At the r²SCAN level, orthorhombic La₃Zn₂Si₃ in Cmcm, No. 63 shows a lightness (L*) of 74, a color coordinate a* of 0.00, a CIELAB yellow-blue coordinate b* of 2 and a CIELAB chroma C* of 2. At the r²SCAN level, orthorhombic Sr₃AgAu₂ in Cmmm, No. 65 shows an avg. Bader vol. (Sr) of 20.1 Å3, an avg. Bader vol. (Ag) of 34.6 Å3 and an avg. Bader vol. (Au) of 37.0 Å3. At the r²SCAN level, orthorhombic PtAl₂ in Pnma, No. 62 shows a reflectivity (450 nm) of 47 %, a reflectivity (550 nm) of 46 %, a reflectivity (633 nm) of 48 % and a reflectivity (650 nm) of 48 %. According to r²SCAN, Rh4IrPt4 in I4/mmm has a ρλ figure of merit along the worst transport axis of 4.31 ×10⁻¹⁶ Ω m². At the r²SCAN level, orthorhombic Ir₃Zn in Imm2, No. 44 shows a number of 5d electrons per iridium atom in filled states of 8.0, an occupied Ir 5d band center relative to the Fermi level of -3.55 eV, a number of 3d electrons per zinc atom in filled states of 10 and an occupied Zn 3d band center relative to the Fermi level of -7.47 eV. According to r2SCAN+U+rVV10 shifted to the HSE06 gap, triclinic MnPO₃F·2H₂O in P1̄, No. 2 has a static refractive index n(0) of 1.57, an ion-clamped dielectric constant of 2.47, a refractive index at a wavelength of 589 nm of 1.58, a Δn(λ → ∞) of 0.048, a birefringence at 589 nm of 0.049 and an Abbe number of 76. According to r²SCAN, MgInSn4 in C2/m has a ρλ figure of merit along the worst transport axis of 13.2 ×10⁻¹⁶ Ω m². According to r2SCAN+U, trigonal Ba₃CeNi₂O₈ in P3̄m1, No. 164 has a total magnetic moment per atom of 0.00 μB per atom. At the r2SCAN+rVV10 level, orthorhombic C₁₀H₈Br₂CdN₂ in Pban, No. 50 shows a V/N of 12.3 Å³/atom. In experiments on it, the volume is 12.55 Å³/atom (293 K, diffraction). According to r2SCAN+rVV10, tetragonal La₈SnSb₅ in I4̄, No. 82 has a ρλ figure of merit along the worst transport axis of 28.5 ×10⁻¹⁶ Ω m². At the r²SCAN level, epsilon-Fe2N-type W₂C shows a ħω_p of 4.97 eV, a v_F,rms of 4.66 ×10⁵ m/s, a ρ_0 × λ of 9.75 ×10⁻¹⁶ Ω m², a lowest Drude plasma frequency of 4.93 eV, a largest principal plasma frequency of 5.06 eV and a best-axis ρλ of 9.29 ×10⁻¹⁶ Ω m². According to r²SCAN, tetragonal Nb₄VMo₅ in P4/mmm, No. 123 has a G of 70.6 GPa, an elastic modulus of 192 GPa, a Poisson ratio (ν) of 0.36, a crystallographic density D_x of 9.25 g/cc, a K of 228 GPa and a universal anisotropy factor A_U of 1.1. According to r²SCAN, cubic Sr₃Ru₄Ge₄ in I4̄3m, No. 217 has a Ru–Ge nearest-neighbor distance of 2.47 Å and a Sr–Ge nearest-neighbor distance of 3.16 Å. According to r²SCAN, Zr2Ag3Al2 in Cmmm has a formation energy per atom of -0.21 eV per atom. At the r²SCAN level, orthorhombic Ti₃AlN in Cmcm, No. 63 shows an average Ti Bader charge of 1.13 e, an average Al Bader charge of -1.44 e and an average N Bader charge of -1.94 e. According to r²SCAN, orthorhombic Ta₃V₂B₆ in Cmmm, No. 65 has an unscreened free-electron (Drude) plasma energy of 4.58 eV, a lowest unscreened intraband plasma energy over electric-field directions of 4.37 eV, a solar absorptance of an opaque sample of 42 %, a visible transmittance T_vis at a film thickness of 10 nm of 25 % and a mean imaginary dielectric constant ε₂ due to interband transitions at wavelengths of 800 to 2500 nm of 37. At the r²SCAN level, trigonal PdAlPaO₆ in P312, No. 149 shows a number of 4d electrons per palladium atom in filled states of 7.8, a centroid of the occupied Pd 4d PDOS (E_VBM = 0) of -3.65 eV, a number of 3p electrons per aluminum atom in filled states of 0.6, a centroid of the occupied Al 3p PDOS (E_VBM = 0) of -4.09 eV, a number of 6d electrons per protactinium atom in filled states of 1.5 and a centroid of the occupied Pa 6d PDOS (E_VBM = 0) of -3.66 eV. According to r²SCAN, AgAu4Zn in C2/m has a lightness (L*) of 91, a color coordinate a* of -2, a CIELAB yellow-blue coordinate b* of 31 and a CIELAB chroma C* of 31. At the r2SCAN+rVV10 level, orthorhombic SnVS₃ in Pnma, No. 62 shows a V/N of 20.1 Å³/atom. At the r2SCAN+U level, cubic Na₆CoF₈ in Fm3̄m, No. 225 shows a Co–F nearest-neighbor distance of 2.05 Å and a Na–F nearest-neighbor distance of 2.29 Å. At the r²SCAN level, rhombohedral K₂PbCr₂O₈ in R3̄m, No. 166 shows an elastic constant C11 of 68.2 GPa, an elastic constant C12 of 33.4 GPa, an elastic constant C13 of 30.7 GPa, an elastic constant C33 of 92.2 GPa, an elastic constant C44 of 19.4 GPa and an elastic constant C14 of 0.0 GPa. At the r²SCAN level, trigonal LaScPd₂Sn₂ in P3̄m1, No. 164 shows a V/N of 22.6 Å³/atom. At the r2SCAN+rVV10 level, monoclinic Rb₂H₄TeO₆ in C2/c, No. 15 shows an electron effective mass of 0.56 m₀. At the r²SCAN level, monoclinic ordered PdSn₀.₇₅Ge₀.₂₅ in Pm, No. 6 shows a number of 4d electrons per palladium atom in filled states of 9.3, an occupied Pd 4d band center relative to the Fermi level of -3.74 eV, a number of 5s electrons per tin atom in filled states of 1.4, an occupied Sn 5s band center relative to the Fermi level of -7.67 eV, a number of 5p electrons per tin atom in filled states of 2.5 and an occupied Sn 5p band center relative to the Fermi level of -3.58 eV.